With WC, we obtain for PdAuCuSn2 (P3m1) an average DOS within approximately ±0.2 eV of the Fermi level of 0.334 states/eV per atom. Calculations on Sc3RhAl3Sn2 (P-62m) with PET-OMat-S (machine-learned potential) yield an atomic volume of 19.8 Å3/atom. Calculations on Ti2BTe (R-3m) with WC yield a calculated electronic band gap of 0.00 eV. Calculations on YCuO2 (C2/m) with DFT (PBEsol) yield an atomic volume of 15.1 Å3/atom. With HISS, we obtain for CrSiTe3 (R-3) a calculated electronic band gap of 1.04 eV. As measured, it has a band gap of 0.4 eV (layered rhombohedral R-3, single crystal, 300 K, UV-visible absorption). Calculations on FeNi2Te3 (R-3c) with SevenNet-0 (machine-learned potential) yield an enthalpy of formation of -0.15 eV/atom. Calculations on Ga7P5Sb2 (R3m) with r2SCAN meta-GGA yield a ρ of 4.662 g/cc, an average nearest-neighbour interatomic distance of 2.394 Å, a cell parameter a of 3.991 Å, a cell parameter along the c axis of 68.66 Å and an average nearest-neighbor distance at the 4-coordinate Ga site of 2.450 Å. Calculations on SrIrRhO6 (P312) with r2SCAN meta-GGA yield an atomic volume of 13.8 Å3/atom. With DFT (PBEsol), we obtain for LaTi2NiPd (I4mm) an enthalpy of formation of -0.34 eV/atom. Calculations on In2Al3As2Sb3 (R3m) with HSE06 hybrid DFT yield an atomic volume of 28.9 Å3/atom. With HSE06 hybrid DFT, we obtain for Ag2ZnGeTe4 (I-42m) (remark: doubtful) a calculated electronic band gap of 0.37 eV. Calculations on wolframite-type ScTaO4 (P2/c) (+2% axial strain along [100] at fixed cross-section) with r2SCAN meta-GGA (remark: without LO-TO splitting) yield a highest phonon wavenumber at q = 0 (without LO–TO splitting) of 811 cm-1. With DFT-LDA, we obtain for SnCdSeTe (P63mc) (remark: without LO-TO splitting) a highest phonon wavenumber at q = 0 (without LO–TO splitting) of 200 cm-1. With HISS+SOC, we obtain for Ca2Ge3O8 (C2/m) a calculated minimum direct band gap of 6.417 eV. With DFT (PBEsol), we obtain for KPN2 (Fd-3m) a Voigt–Reuss–Hill shear modulus of 105.1 GPa, a Hill Young's modulus EH of 262.8 GPa, an elastic tensor component C11 of 253.7 GPa, an elastic tensor component C12 of 136.6 GPa and an elastic tensor component C44 of 155.4 GPa. With TASK, we obtain for AlSi2HS (P3m1) a harmonic average of the effective mass of holes over crystal directions of 0.284 m_0. With optB88-vdW, we obtain for MnAu4 (C2/m) (remark: not the ground state) a magnetization M of 0.00 Bohr magnetons per atom. When MnAu4 (I4/m) is measured, the net moment is 0.82 μB/atom (at 4 K, by SQUID magnetometry, on a polycrystal). With PET-OMat-S (machine-learned potential), we obtain for Ba2Sr2Ti2Te3Se5 (P1) a Voigt–Reuss–Hill shear modulus of 10.59 GPa, a Hill Young's modulus EH of 27.13 GPa, a highest Γ-point phonon frequency of the simulation cell of 356.8 cm-1, a Poisson's ratio (Hill) of 0.281, an isotropic aggregate VP of 2.765 km/s and an isotropic aggregate VS of 1.525 km/s. With DFT (PBEsol), we obtain for Ca3InN (Pm-3m) a calculated electronic band gap of 0.00 eV. With DFT (PBEsol), we obtain for LiAgMgSiSe3Te (P1) a min. optical phonon freq. at Γ (imag. as negative) of 40.20 cm-1, an orientationally averaged electronic relative permittivity εr,∞ of 6.597 and a long-wavelength refractive index n∞ averaged over polarisation directions of 2.568. With r²SCAN+SOC, we obtain for NbTiSi (Fmmm) an atomic volume of 15.9 Å3/atom. With DFT (PBEsol), we obtain for 3R beta-CuCNS (R3m) (remark: doubtful: two programs disagree under PBEsol) a κl,avg (300 K) of 4.523 W/mK, a phonon thermal conductivity perpendicular to the c-axis at 300 K of 3.386 W/mK, a c-axis κ_lat at 300 K of 6.797 W/mK and an orientation-averaged phonon thermal conductivity at 300 K for isotopically pure material of 4.541 W/mK. With r2SCAN meta-GGA, we obtain for Y2MgAl (P4/mmm) an average DOS within approximately ±0.2 eV of the Fermi level of 0.556 states/eV per atom, a ⟨vF⟩ of 3.504 10⁵ m/s, an intraband plasma frequency ωp (isotropic average) of 3.020 eV, a ħω_p,ab of 3.001 eV, an intraband plasma frequency ωp (E ∥ c) of 3.057 eV and a bulk resistivity × MFP, directional mean of 24.47 10⁻¹⁶ Ω m². Calculations on Sn3CSi (R3m) with DFT (PBEsol) yield an atomic volume of 22.8 Å3/atom. With DFT (PBEsol), we obtain for CaBiS2Br (C2/m) a harmonic average of the effective mass of holes over crystal directions of 2.324 m_0, a Voigt–Reuss–Hill shear modulus of 18.61 GPa, a Hill Young's modulus EH of 47.34 GPa, a Poisson's ratio (Hill) of 0.272 and an isotropic aggregate VP of 3.470 km/s. Calculations on BaCaAg2Sn2 (Imm2) (-1.5% biaxial strain parallel to (100)) with r2SCAN meta-GGA yield a min. optical phonon freq. at Γ (imag. as negative) of 50.48 cm-1. With optB88-vdW, we obtain for Cr2Mn3Al (P4/mmm) (at 5 GPa) a calculated electronic band gap of 0.00 eV. With r2SCAN meta-GGA, we obtain for Ba2SrO3 (Cmcm) (at 1.5 GPa) (remark: without LO-TO splitting) a highest phonon wavenumber at q = 0 (without LO–TO splitting) of 459 cm-1. With mBJ, we obtain for ordered Sn0.2Si0.8C (I-4m2) (remark: doubtful) a harmonic average of the effective mass of holes over crystal directions of 0.594 m_0. Calculations on In3AlSbP3 (Pmm2) with DFT-LDA yield a min. optical phonon freq. at Γ (imag. as negative) of 60.44 cm-1. With HSE06 hybrid DFT, we obtain for Ni2Cu2Al (I4/mmm) (+2% biaxial strain parallel to (001)) (remark: doubtful: it relaxed to a cell whose proportions differ from the given one's by over 8%) a calculated electronic band gap of 0.00 eV. Calculations on InGa3AsSb3 (Cm) with HISS+SOC yield an atomic volume of 23.1 Å3/atom.